ScInN2 (R-3m), at 6 GPa; DFT-PBE; lowest zone-center optical phonon frequency (negative if imaginary): 136.8 1/cm
Hf3ZrN4 (I4/mmm), +2.4% biaxial strain in the (110) plane; DFT-PBEsol; theoretical E$_g$: 0.00 eV
AlAs$_3$In$_2$ (P3m1, trigonal); DFT-PBEsol; volume per atom: 26.3 Å³/atom
La2TiCrO7 (Cmc21); DFT-r2SCAN; net magnetic moment μ: 0.18 Bohr magnetons per atom
B27 titanium monosilicide, -1.5% uniaxial strain along [001]; DFT-PBE; volume per atom: 14.8 Å³/atom
scandium orthoaluminate (R32, rhombohedral); DFT-r2SCAN; lowest zone-center optical phonon frequency (negative if imaginary): 212.1 1/cm
IrMn (C2/m); vdW-DF-cx; DOS near E$_F$ (about ±0.4 eV): 0.931 states/eV per atom; max. atomic spin moment m$_s$: 2.573 Bohr magnetons
wurtzite aluminium nitride (P6$_3$mc, hexagonal); optB88-vdW; volume per atom: 10.7 Å³/atom [lab value: volume 10.43 Å³/atom (diffraction)]
O$_4$Sn$_3$Zn (P4mm, tetragonal), at 6 GPa; rVV10; theoretical E$_g$: 0.46 eV
As$_2$Li$_5$NZr (P4/mmm, tetragonal); DFT (LDA); volume per atom: 14.5 Å³/atom
Se$_4$SnTa, 2D sheet, +2.4% biaxial strain in its plane; DFT-PBEsol; work function φ: 5.35 eV
HfSe2, sheet, +2.4% uniaxial strain in its plane, at right angles to a shortest lattice vector; HSE06@PBE; E$_{vac}$ − E$_{VBM}$: 5.82 eV
Al$_2$CS (R3m, rhombohedral), -0.5% uniaxial strain along [1-100]; DFT-PBE; lowest zone-center optical phonon frequency (negative if imaginary): 145.5 1/cm
tungsten dinitride (P$\bar{6}$m2, hexagonal), +2% uniaxial strain along [1-100]; DFT-r2SCAN; lowest zone-center optical phonon frequency (negative if imaginary): 552.3 1/cm; mean electronic dielectric constant ε$_∞$: 13.36; direction-averaged n(0): 3.655
Ga$_2$In$_2$PSb$_3$ (Amm2, orthorhombic), +0.8% biaxial strain in the (001) plane; PBE+D3; energy difference ΔE with respect to the unstrained lattice: 0.700 meV per atom; ⟨σ$_∥$⟩ (tension positive): 0.558 GPa
MoN$_2$Zr (P$\bar{3}$m1, trigonal); WC (remark: doubtful); DOS near E$_F$ (about ±0.2 eV): 0.324 states/eV per atom
YLuO3 (P3m1), P3m1 order with 33% unlike pairs; vdW-DF-cx (remark: doubtful: it includes the strain energy of another functional's geometry); formation energy: -3.85 eV per atom
MoSe$_8$W$_3$, 2D sheet, +3% biaxial strain in its plane; LAK; theoretical E$_g$: 1.28 eV
SSeTi, 2D sheet, on the lattice of SnSSe; rSCAN (remark: doubtful); E$_{vac}$ − E$_{CBM}$: 5.70 eV
HfO$_8$Si$_2$Sn (Pmmm, orthorhombic); DFT-HSE06; theoretical E$_g$: 3.46 eV
lanthanum nickel borocarbide (I4/mmm, tetragonal); r2SCAN+rVV10; DOS near E$_F$ (about ±0.2 eV): 0.348 states/eV per atom
Cd$_4$SSe$_3$ (Pmm2, orthorhombic); rev-vdW-DF2; formation energy: -0.41 eV per atom
C$_8$PbSi$_7$ (P3m1, trigonal); DFT (LDA) (remark: without LO-TO splitting); highest optical phonon frequency at Γ: 949 1/cm
MgAl2HfO6 (P4/mmm); DFT-PBEsol; volume per atom: 9.4 Å³/atom
InSbSe$_2$Te (R3m, rhombohedral); r2SCAN+rVV10 (remark: doubtful: it includes the strain energy of another functional's geometry); formation energy: -0.37 eV per atom
PtCuSn2 (P-3m1); PET-OMat-S (machine-learned potential) (remark: without LO-TO splitting); highest optical phonon frequency at Γ: 217 1/cm
SSeTi$_2$ (Imm2, orthorhombic); DFT-PBEsol; formation energy: -1.41 eV per atom
L12 AgAu3 (Pm-3m), +0.5% biaxial strain in the (001) plane; BLYP; volume per atom: 19.7 Å³/atom
TaNbC (P2/m); PET-OMat-S (machine-learned potential) (remark: without LO-TO splitting); highest optical phonon frequency at Γ: 662 1/cm
CrS$_4$V (Imma, orthorhombic), at 2 GPa; DFT-HSE06; net magnetic moment μ: 0.46 Bohr magnetons per atom
Ge$_4$SSe$_3$ (P2$_1$, monoclinic); HSE06@PBE; theoretical E$_g$: 1.25 eV [lab value: GeS0.25Se0.75 (alloy, Pnma): band gap 1.27 eV (nanostructure, diffuse reflectance)]
bismuth antimonide (R3m, rhombohedral), +1.5% biaxial strain in the (11-20) plane; DFT-PBE; energy difference ΔE with respect to the unstrained lattice: 2.772 meV per atom; ⟨σ$_∥$⟩ (tension positive): 0.846 GPa